DFT results

Crystal & Symmetry & Case & expt. & Functional & Remark & Result \\
\hline
GaN2Sb & R3m & - & - & PBE & without LO-TO splitting & maximum zone-center phonon frequency (no LO-TO splitting) 633 cm^-1 \\
ordered In0.8Ga0.2Sb0.2As0.8 & I4mm & - & - & PBE & doubtful & average DOS within approximately ±0.2 eV of the Fermi level 0.459 states/eV per atom \\
Ge2MgO5Zr & P3m1 & under biaxial strain of +0.75% in the (0001) plane & - & optB88-vdW & - & computed minimum direct energy gap 1.176 eV \\
W3ZrS4Te4 & P3m1 & - & - & LDA & doubtful: it includes the strain energy of another functional's geometry & ΔHf -0.67 eV per atom \\
lithium sulfide (Li2S) & Fm-3m & in the unit cell of Li2Se & - & PET-MAD-S 1.6 (machine-learned potential) & - & lowest Γ-point phonon frequency excluding acoustic modes (imaginary reported as negative) 238.4 cm^-1 \\
TiTaGe2Si2 & F222 & - & - & PBEsol & - & average DOS within approximately ±0.2 eV of the Fermi level 0.290 states/eV per atom \\
ordered AlTe0.25Se0.5S0.25 & - & 2D sheet, +1.5% in-plane biaxial strain & - & LDA & - & lowest Γ-point phonon frequency excluding acoustic modes (imaginary reported as negative) 54.48 cm^-1 \\
Hf2TiCN2 & Imm2 & - & - & PBEsol & - & average volume per atom 11.0 Å³/atom \\
lanthanum silver oxysulfide (LaAgOS) & P3m1 & - & - & PBE+D3(BJ) & - & computed band gap 0.19 eV \\
MoSe4Ta & - & 2D sheet, -2.4% in-plane biaxial strain & - & PBE+rVV10L & - & work function φ 5.40 eV \\
ordered MoSe1.25Te0.75 & Pm & under biaxial strain of -1% in the (001) plane & - & HSE06 & - & computed band gap 1.11 eV \\
Al2BiP & R3m & under biaxial strain of -0.75% in the (11-20) plane & - & PBE & - & average volume per atom 26.2 Å³/atom \\
Pb2S2SeSn & Imm2 & under biaxial strain of -1.5% in the (001) plane & - & MACE-MPA-0 (machine-learned potential) & - & average volume per atom 27.3 Å³/atom \\
CdGe2SiS5 & Cm & - & - & PBE & - & a-axis lattice constant 11.71 Å; unit cell dimension b 5.346 Å; cell length c 8.255 Å; volumetric mass density 3.961 g/cm^3; mean nearest-neighbour (NN) spacing 2.394 Å; conventional unit-cell parameter β 133.7 deg \\
MnPd & P-3m1 & - & - & PBE & doubtful & average DOS within approximately ±0.2 eV of the Fermi level 1.163 states/eV per atom; avg. Fermi velocity vF 3.125 10⁵ m/s \\
ordered Ge0.375Si0.625 & P3m1 & - & - & Tersoff (force field) & - & average volume per atom 21.0 Å³/atom \\
HfVS4 & P-6m2 & -0.8% biaxial strain in the (0001) plane & - & PBE+D3(BJ) & - & perpendicular strain ε⊥ along the (0001) normal 0.357 % \\
scandium nitride (ScN) & Fm-3m & in the unit cell of InN & unstrained ScN (Fm-3m): Debye temperature 721 K & LDA & - & longitudinal wave velocity of the polycrystalline aggregate 8.540 km/s; transverse sound velocity vt of the polycrystalline aggregate 5.483 km/s; Debye temperature (elastic) 774.6 K \\
AsNbSi & P4/nmm & - & volume 16.04 Å³/atom (diffraction) & PBEsol & - & average volume per atom 15.9 Å³/atom \\
WSeTe & - & sheet & - & PBE & - & mean nearest-neighbour (NN) spacing 2.660 Å; vertical height h between the lowest and highest atoms 4.241 Å; a-axis lattice constant 3.407 Å; unit cell dimension b 6.027 Å; ⟨dNN⟩ (W site, 8-fold coordination) 2.733 Å \\
GaSeTeTl & R3m & [1-100], [0001] shear strain component = +3.6% & - & HSE06@PBE & doubtful: the step to a band edge, which was taken from another method's bands, may not hold here & computed minimum direct energy gap 0.189 eV \\
AlIrPt & P3m1 & - & - & PET-OMat-S (machine-learned potential) & - & bulk elastic modulus 214 GPa \\
ordered Sr0.5Ca0.5Zr0.5Ti0.5O3 & P4/n & -1.2% strain applied along the [110] axis & - & rigid-ion Morse (force field) & - & average volume per atom 12.6 Å³/atom \\
ScGaN2 & P-4m2 & - & - & SevenNet-l3i5 (machine-learned potential) & - & lowest Γ-point phonon frequency excluding acoustic modes (imaginary reported as negative) 182.5 cm^-1 \\
Au7Fe & I4/mmm & -1% strain applied along the [110] axis & - & PBEsol & - & average volume per atom 16.5 Å³/atom \\
ZrWN2 & R-3m & - & - & CHGNet 0.3.0 (machine-learned potential) & - & average volume per atom 11.4 Å³/atom \\
zinc-blende InSb & F-43m & -1.5% biaxial strain in the (001) plane & - & PBEsol & - & lowest Γ-point phonon frequency excluding acoustic modes (imaginary reported as negative) 177.8 cm^-1 \\
rubidium germanium iodide (RbGeI3) & Pm-3m & - & volume 43.07 Å³/atom (diffraction) & PBE & - & average volume per atom 42.9 Å³/atom \\
CrGe2MoTe6 & - & 2D sheet & - & rSCAN & - & E_vac − E_VBM 5.34 eV \\
Pd3NiSi8 & Pmmm & on the lattice of Co3NiSi8 & - & PBE & doubtful: the average over energy may be far from the value at the Fermi level itself, and can even change the other way & average DOS within approximately ±0.4 eV of the Fermi level 0.264 states/eV per atom \\
Cd2O7Re2 & Fd-3m & - & - & PBE & doubtful: it includes the strain energy of another functional's geometry & ΔHf -1.33 eV per atom \\
iron (Fe) & Im-3m & non-spin-polarized & Fe (Im-3m): a = 2.87 Å (298 K), density 7.9 g/cm³ (99.95% pure) & LDA & - & a-axis lattice constant 2.699 Å; volumetric mass density 9.429 g/cm^3; mean nearest-neighbour (NN) spacing 2.338 Å \\